DFT results

Zr2SiGe (space group Immm), on the lattice of Ti2SiGe / r2SCAN / electronic DOS in a window of about ±0.2 eV centered on the Fermi energy: 0.382 states/eV per atom / mean Fermi velocity ⟨v_F⟩: 5.908 10⁵ m/s
HfTiS₄ (space group #164), +2% (0001) biaxial strain, out-of-plane dimension fixed / r²SCAN+D3(BJ) (remark: without LO-TO splitting) / highest phonon wavenumber at q = 0 (without LO–TO splitting): 348 1/cm
NbReS₄ (space group #187) / PBE+D3(BJ) / lowest optical-branch frequency at the BZ center (negative for an imaginary mode): 30.50 1/cm
AuInSe₂ (space group #156), at the lattice parameters of AuInS₂ / PBEsol / average nearest-neighbour interatomic distance: 2.483 Å / average nearest-neighbor distance at the 4-coordinate Se site: 2.523 Å
zinc-blende GaP, -3% (001) biaxial strain, out-of-plane dimension fixed / PBEsol+D3(BJ) / lowest optical-branch frequency at the BZ center (negative for an imaginary mode): 404.2 1/cm
FeCoB (space group #69) / PBEsol / lattice parameter a: 4.127 Å / unit-cell edge length b: 6.940 Å / cell parameter along the c axis: 7.136 Å / density: 8.163 g/cm³ / average nearest-neighbour interatomic distance: 2.105 Å / d_min(Co–first shell): 2.109 Å
Co2Ag3Cu11 (space group P3m1) / PBEsol (remark: doubtful: it includes the strain energy of another functional's geometry) / E_f: 0.18 eV/atom
In₃AlN₄ (space group #12), ε_[001] = -1%, uniaxial / PET-OMAD-S (machine-learned potential) / mean atomic volume: 11.5 Å3/atom
zinc-blende GaN, +2.4% [001] uniaxial strain, lateral dimensions fixed / LDA (remark: without LO-TO splitting) / highest phonon wavenumber at q = 0 (without LO–TO splitting): 537 1/cm [experiment: unstrained GaN (F-43m): highest zone-centre phonon 552 cm⁻¹]
CoCrSi₂ (space group #4) / PBE / electronic DOS in a window of about ±0.2 eV centered on the Fermi energy: 0.734 states/eV per atom / spin polarisation near the Fermi level: -16.42 % / largest local spin magnetic moment μ_spin: 0.443 μB
Hg₂BrI (space group #107) / PBEsol / E_f: -0.45 eV/atom
V12AlSn3 (space group Pmmm) / r2SCAN / mean atomic volume: 14.7 Å3/atom
W₂MnFe (space group #123) / LDA / electronic DOS in a window of about ±0.2 eV centered on the Fermi energy: 1.226 states/eV per atom / spin polarisation near the Fermi level: 40.59 % / largest local spin magnetic moment μ_spin: 1.638 μB
SiO2 (space group P6222) / HSE06@PBE / calculated E_g (direct): 7.565 eV [experiment: SiO2 (P42/mnm): optical gap 8.75 eV (single crystal, 290 K, optical absorption threshold)]
TiNbO₄ (space group #115), at p = 3 GPa / PBEsol / net magnetic moment μ: 0.15 μB per atom
W₂S₃Se, ultrathin sheet / r2SCAN / lattice parameter a: 3.216 Å / unit-cell edge length b: 11.12 Å / average nearest-neighbour interatomic distance: 2.427 Å / out-of-plane distance between the outermost atoms: 3.482 Å
B2 CuPd / rSCAN (remark: doubtful) / electronic DOS in a window of about ±0.2 eV centered on the Fermi energy: 0.566 states/eV per atom
Sn4SSe6Te (space group Pm) / PBE+D3(BJ) / electronic DOS in a window of about ±0.4 eV centered on the Fermi energy: 0.185 states/eV per atom
HfNb₃N₄ (space group #12) / revPBE / electronic DOS in a window of about ±0.4 eV centered on the Fermi energy: 0.307 states/eV per atom
Mo2Se3Te (space group P3m1) / LDA / calculated E_g (direct): 1.108 eV [experiment: Mo2Se3Te (alloy, P63/mmc): optical gap 1.42 eV (1 layer, photoluminescence peak)]
CuAu-ordered InGaSb₂ / LDA / lattice parameter a: 4.411 Å / cell parameter along the c axis: 6.238 Å / density: 5.858 g/cm³ / average nearest-neighbour interatomic distance: 2.672 Å / d_min(Ga–first shell): 2.643 Å / maximum distance from Ga to its first-shell neighbors: 2.643 Å
RhCo₃ (space group #65), biaxial ε_∥ = +0.8%, (010) plane / PBE / maximum distance from Co to its first-shell neighbors: 2.606 Å / ε_⊥ (normal to the (010) plane): -0.994 %
SrPbHf₂O₆ (space group #25), biaxial ε_∥ = -3%, (001) plane / PBE / mean atomic volume: 14.1 Å3/atom
Sn₃CdS₄ (space group #12) / r2SCAN / calculated band gap: 0.41 eV
Ge₅C₃ (space group #215), at the lattice parameters of Si₅C₃ / PBE / average nearest-neighbour interatomic distance: 1.998 Å / average nearest-neighbor distance at the 4-coordinate Ge site: 2.058 Å
Bi4Te3SSe2 (space group Pm), -1% uniaxial strain along [001] / PBE+D3(BJ) / calculated band gap: 0.50 eV
Zn₄HfSiO₈ (space group #82) / PBEsol / Voigt–Reuss–Hill shear modulus: 30.55 GPa / E_VRH: 84.64 GPa / second-order elastic constant C11: 144.7 GPa / second-order elastic constant C12: 112.5 GPa / second-order elastic constant C13: 108.9 GPa
Cd₃Mg₄O₇ (space group #44) / r2SCAN / conduction-band effective mass: 0.28 m_e
In₃Ga₂P₃As₂ (space group #160), at p = 3 GPa / PBEsol / volumetric strain: -4.019 %
TaCo₂Ag (space group #123) / PBE / E_f: 0.09 eV/atom
KCaCO₃F (space group #187), biaxial ε_∥ = -3.6%, (0001) plane / GW (G0W0 from PBE) / calculated E_g (direct): 6.978 eV
TaWMo₂P₄ (space group #25) / MS2 / electronic DOS in a window of about ±0.2 eV centered on the Fermi energy: 0.369 states/eV per atom